First-principles data

r²SCAN predicts that CaCdSn2O6 (space group Imm2) has a calculated band gap of 2.22 eV.
PBEsol+SOC predicts that orthorhombic WErO4 (space group Cmmm) (remark: doubtful) has a calculated band gap of 0.00 eV.
r²SCAN gives tetragonal Mg2Na2PSb (space group P4mm) a calculated band gap of 1.33 eV.
As measured, unstrained Cr3Si (A15, Pm-3n) has a band gap of 0 eV (metallic, no gap). rSCAN predicts that A15 Cr3Si (ε_biax = -3.6% in the (110) plane) has a calculated band gap of 0.00 eV.
In experiments on LaOI (P4/nmm), the optical gap is 4.82 eV (powder, diffuse reflectance edge). r2SCAN+D4 predicts that tetragonal LaOI (space group P4/nmm) has a calculated band gap of 3.78 eV.
HSE predicts that orthorhombic In3Co2Mn (space group Cmmm) (remark: doubtful: the cell isn't fully relaxed) has a calculated band gap of 0.00 eV.
HISS gives orthorhombic In2GaZnAu4Ca2 (space group C222) a calculated band gap of 0.00 eV.
PBEsol+DMFT gives hexagonal Rh3W (space group P63/mmc) a calculated band gap of 0.00 eV.
PBE0 predicts that rhombohedral ZnPb4S2Te3 (space group R3m) has a calculated band gap of 1.94 eV.
HSE gives rhombohedral Ta2BaAs2O11 (space group R-3m) (ε_biax = +2.4% in the (11-20) plane) a calculated band gap of 4.33 eV.
HSE gives trigonal Al3PAs2 (space group P3m1) (constrained to the Al3PSb2 lattice) a calculated band gap of 1.72 eV.
DD-r2SCANH predicts that tetragonal GaIn2P3 (space group I-4m2) (-2.25% (001) biaxial strain, out-of-plane dimension fixed) has a calculated band gap of 1.91 eV.
HSE gives monoclinic Ag2La2O5 (space group C2/m) (P = 4 GPa) a calculated band gap of 0.00 eV.
r²SCAN predicts that tetragonal ordered In0.5Al0.5Sb (space group P-4m2) has a calculated band gap of 0.93 eV.
Experimentally, unstrained GaInO3 (β-Ga2O3 type, C2/m) has a band gap of 3.3 eV (approximate). r²SCAN gives rhombohedral GaInO3 (space group R3c) (+1.5% (0001) biaxial strain, out-of-plane dimension fixed) a calculated band gap of 2.18 eV.
HSE gives rhombohedral FeLa2KO6 (space group R-3) a calculated band gap of 2.63 eV.
r2SCAN+D4 gives tetragonal Ga2CaBa5O2 (space group I4/mmm) a calculated band gap of 0.00 eV.
LDA predicts that monoclinic Al2In3AsN2P2 (space group Cm) has a calculated band gap of 0.00 eV.
LDA (VWN) predicts that V2Co3 (space group I4/mmm) has a calculated band gap of 0.00 eV.
GGA-PBEsol gives hexagonal RhSrSb (space group P63/mmc) a calculated band gap of 0.00 eV.
GW (G0W0@PBE) predicts that WC-type RuB (ε_biax = +3.6% in the (11-20) plane) has a calculated band gap of 0.00 eV.
HISS+SOC predicts that monoclinic ReBa2H7 (space group Cm) (ε_biax = -0.8% in the (001) plane) has a calculated band gap of 2.63 eV.
HISS predicts that cubic CuMn3 (space group Pm-3m) (constrained to the Mn3Pt lattice) has a calculated band gap of 0.00 eV.
LDA predicts that NiCu2Sn4 (space group C2/m) has a calculated band gap of 0.00 eV.